tetragonal ScCoFeGe$_{2}$ (I$\bar{4}$m2), -0.75% biaxial strain in the (001) plane by DFT-r2SCAN → atomic volume 14.5 Å³ per atom
monoclinic RbTlPdF$_{3}$Br (Pm), -2% biaxial strain in the (001) plane by DFT-PBEsol (remark: doubtful) → static ε$_{r}$ 10.1
rock-salt cadmium sulfide (Fm$\bar{3}$m), +4.5% uniaxial strain along [001] by DFT-HSE06 → theoretical min. direct gap 2.471 eV, E$_{strain}$ 10.68 meV per atom, σ (uniaxial, tension positive) 3.490 GPa; vs experiment: unstrained CdS (P63mc): band gap 2.42 eV (bulk)
Au3NbSe2STe (Cm) by PET-OMat-S+D3(BJ) (machine-learned potential) → isotropic shear modulus μ (Hill approximation) 15.63 GPa, polycrystalline Young's modulus (Hill) 40.13 GPa, highest Γ-point phonon frequency of the simulation cell 353.6 cm^-1, mixing energy relative to Au$_{3}$NbSe$_{3}$Te and Au$_{3}$NbS$_{3}$Te in the R3m structure -0.888 meV per atom, polycrystalline Poisson's ratio ν (Hill average) 0.284, longitudinal wave speed c$_{L}$ in a polycrystal 2.589 km s⁻¹
Sn5GeS2Se2Te2 (Cm) by DFT-r2SCAN → m$_{e}$* 0.14 mₑ
cubic CaMgAgY (F$\bar{4}$3m) by DFT-PBEsol (remark: without LO-TO splitting) → top zone-centre optical mode 227 cm^-1
In8PAs5Sb2 (R3m) by DFT-HSE06 (remark: doubtful: it includes the strain energy of another functional's geometry) → formation energy from the elements -0.30 eV per atom
scheelite-type strontium molybdate (I4$_{1}$/a) by DFT-r2SCAN → unit cell dimension a 5.411 angstrom, unit-cell edge length c 11.98 angstrom, calculated density 4.686 g/cc, mean nearest-neighbour (NN) spacing 1.909 angstrom; vs experiment: a = 5.411, c = 12.056 Å (diffraction), density 4.662 g/cm³ (scheelite)